formula; symmetry; system; functional; remark; result; expt.
MgZr3N4; I4/mmm; -; MACE-MPA-0 (machine-learned potential); -; "arithmetic mean of the Voigt and Reuss shear moduli 134.1 GPa; Young's modulus E in the Hill approximation 331.4 GPa; c11 400.4 GPa; c12 120.4 GPa; c13 114.4 GPa; c33 380.1 GPa"; -
BaW2S6; C2/m; -; DFT (r2SCAN); -; formation energy from the elements -1.01 eV/atom; -
TiV3C2; P3m1; on the lattice of TiTa3C2; DFT (r2SCAN); -; magnetic moment per atom 0.18 Bohr magnetons per atom; -
Ta5Pd2; I4/mmm; -; EAM (force field); -; "arithmetic mean of the Voigt and Reuss shear moduli 56.46 GPa; Young's modulus E in the Hill approximation 153.2 GPa; c11 224.1 GPa; c12 158.2 GPa; c13 156.5 GPa; c33 213.8 GPa"; -
Cd1 Mg1 O2; R3m; -; DFT (PBEsol); -; V/N 13.9 Å3/atom; -
O1 Sn1; P63mc; -; r2SCAN+rVV10; -; theoretical bandgap 0.84 eV; O1 Sn1 (P4/nmm): band gap 0.7 eV
V3Cu2; I4/mmm; -; AM05; -; V/N 12.3 Å3/atom; -
Bi1 Cs1 Li2; Pmmn; -; DFT (LDA); doubtful: the gap is so narrow that the bands may be inverted; hole conductivity effective mass (directional harmonic mean) 0.168 m0; -
In1 Pd3; Pm-3m; under uniaxial strain of +1% in the [001] direction; PET-OMAD-S (machine-learned potential); -; "E_strained − E_unstrained 0.263 meV/atom; tension-positive uniaxial stress 0.575 GPa"; -
Mn1 Mo2 Pt4 V1; Cmmm; -; DFT (r2SCAN); "doubtful; without LO-TO splitting"; top zone-centre optical mode 266 cm^-1; -
CsCl-type SrO; -; -; DFT (PBEsol); -; "arithmetic mean of the Voigt and Reuss shear moduli 32.14 GPa; Young's modulus E in the Hill approximation 87.11 GPa; total energy with respect to the NaCl-type structure 372.7 meV/atom; Poisson's ratio (Voigt–Reuss–Hill average) 0.355"; "SrO (Fm-3m): shear modulus 60.7 GPa (240 K, Hill average of single-crystal elastic constants); SrO (cubic, Fm-3m): Young's modulus 143 GPa (293 K, polycrystal average from single-crystal data), Poisson's ratio 0.21 (293 K, polycrystal average from single-crystal data)"
ZnAt2; I-42d; -; PET-MAD-S 1.6 (machine-learned potential); -; "c44 10.87 GPa; Poisson's ratio (Voigt–Reuss–Hill average) 0.275; polycrystalline longitudinal elastic wave velocity v_l 1.789 km s⁻¹; speed of sound (shear waves, polycrystal) 0.996 km s⁻¹; Debye temperature from elastic constants 96.88 K"; -
Mg4 Ni1 Rh1; I422; -; DFT (PBEsol); -; "lowest ω_opt(Γ) (< 0 if imaginary) 71.03 cm^-1; e-ph resistivity at 300 K (I ∥ ab) 6.211 micro-ohm cm; c-axis electron-phonon resistivity at 300 K 12.80 micro-ohm cm; electron-phonon coupling parameter 0.199; average distance an electron travels between collisions at 300 K 17.18 nm"; -
Ge1 O4 Ti1; I-4m2; +1% isotropic strain within the (001) plane; DFT (r2SCAN); -; V/N 11.1 Å3/atom; -
Mg1 S3 Zn2; P3m1; pressure: 0.5 GPa; DFT (PBEsol); without LO-TO splitting; top zone-centre optical mode 383 cm^-1; -
Ag4 Ca1 Sb2; R-3m; -; vdW-DF-cx; doubtful: it includes the strain energy of another functional's geometry; formation energy from the elements -0.28 eV/atom; -